Computed values

At the r2SCAN level, TaNb6Sb [Pm-3] shows an enthalpy of formation of -0.20 eV atom⁻¹. At the the study of a defect in HSE06 (with r2SCAN's lattice and size correction) level, Mg-site Ge (Ge_{Mg}) in Mg6Se5S [C2/m] shows a depth of the defect donor level from the conduction band edge (HSE06 hybrid functional) of 2.15 eV and a HSE06 trap depth of the deepest defect level, relative to the nearest band edge of 0.63 eV. According to r2SCAN, TbZrO3Cl [C2/m] (remark: 4f moments left out) has a net spin moment of 0.00 μB per atom. According to r2SCAN+rVV10, Pb15TaTe24 [P1] has an enthalpy of formation of -0.28 eV atom⁻¹. At the r2SCAN level, the (112) LaZn3Ge surface [I4mm] shows a r2SCAN energy change on adsorption of NH3 without dissociation of -0.92 eV. At the HSE06 level, KNbO3 [Fd-3m] shows a net spin moment of 0.00 μB per atom. At the r2SCAN with independent particles and HSE06's gap level, KInO2 [R-3m] (gap: HSE06, wavelength: 589, thickness: 500) shows a difference in optical absorption threshold between polarizations of 0.03 eV, a linear absorption coefficient at a wavelength of 589 nm of 0.00 per μm, a theoretical maximum solar cell efficiency for a film 500 nm thick of 0.0 %, an independent-particle electronic dielectric constant of 3.48 and an Abbe number (ν_d) of 30.5. According to r2SCAN, Nd3SbO7 [Cmcm] (remark: 4f moments left out) has a net spin moment of 0.00 μB per atom. At the a hybrid's calculation of manganese's light (HSE06 ΔSCF on r2SCAN+U's structure, scaled to measurement) level, Li2MgGeO4 [Pmn2_1] shows a Mn²⁺ photoluminescence (PL) energy of 2.33 eV. According to r2SCAN, CeRhCd [P-62m] (remark: the magnetic order is undecided) has a net spin moment of 0.33 μB per atom. At the r2SCAN level, the (0001) ScHf3Zr2 surface [P-62m] shows a surface energy γ of 1.84 J m-2. According to HSE06, BaSi7P10 [P1] has a computed bandgap energy of 1.37 eV.